Calculated properties

At the r²SCAN level, the (1 0 0) face of lautite (CuAsS) (thickness t = 22.5 Å) shows a conduction band minimum below the vacuum level of 4.25 eV.
At the LDA level, a substitutional tin impurity at the aluminum site (SnAl) (site 3 of 3) in Al6TaTi (Cmmm, #65) (doped at 1 in 24, biaxially strained by +1.5% in the (001) plane (tetragonal {110})) shows a unit cell dimension a of 5.435 Å, a b-axis lattice constant of 8.615 Å, a lattice parameter c of 5.379 Å, an avg. dopant–NN distance (12 neighbors) of 2.864 Å and a change in average atomic volume of 0.644 %.
At the PET-MAD-S 1.6+D3(BJ) (machine-learned potential) level, Sb2Te3 (R-3m) shows a V/N of 32.9 Å³/atom. Experiment gives it a volume of 31.24 Å³/atom (diffraction).
At the PBEsol level, the (11-20) ZnMgO2 surface (P3m1, #156) (thickness t = 4.9 Å) shows a surface energy of 1.28 J/m².
At the PBE level, the (10-10) face of niccolite (nickel arsenide) (thickness t = 9.5 Å) shows a N(E) within ~0.2 eV of E_F of 0.698 states/eV per atom.
According to PBEsol, a neutral Se vacancy (next to 2 Cd and 2 Zn) in Cd2ZnSe2Te (Cm) (36-atom cell) has an average outward relaxation of the first-neighbor shell around the defect of -0.038 Å and a largest displacement magnitude among host-lattice atoms of 0.795 Å.
According to LDA, a substitutional tellurium impurity at the chlorine site (TeCl) in LiCl (lithium chloride) (P6_3mc, #186) (1 of 24 replaced) has a theoretical maximum bandgap in the neighbourhood of the Fermi energy of 3.502 eV and a theoretical occupied-unoccupied gap of 0.000 eV. In experiments on undoped LiCl (Fm-3m), the band gap is 9.33 eV.
According to rigid-ion Morse (force field), Li2ZnGe2O6 (P2) has a V/N of 14.6 Å³/atom.
According to PBEsol, a substitutional selenium impurity at the tellurium site (SeTe) (next to 1 La and 4 Lu) in a sheet of LaLuTe6 (with 16.7% selenium and +2.4% equibiaxial strain in the sheet plane) (remark: doubtful) has a N(E) within ~0.4 eV of E_F of 0.298 states/eV per atom.
According to PBEsol, a neutral Mg vacancy in MgCdTe2 (P3m1) (36-atom cell) (remark: doubtful) has a cell spin magnetic moment of 0.273 μ_B and a largest single-site spin moment (m_max) of 0.037 μ_B.
According to PBE, the (1 0 0) NiCoHfSi2 surface (I-4m2, #119) (thickness t = 5.5 Å) (remark: doubtful: it includes the strain energy of another functional's geometry) has a surface energy of 2.32 J/m².
According to PBE, W substituting for Ta in a sheet of Ta2PdS6 (16.7% W) has a work function of 5.28 eV.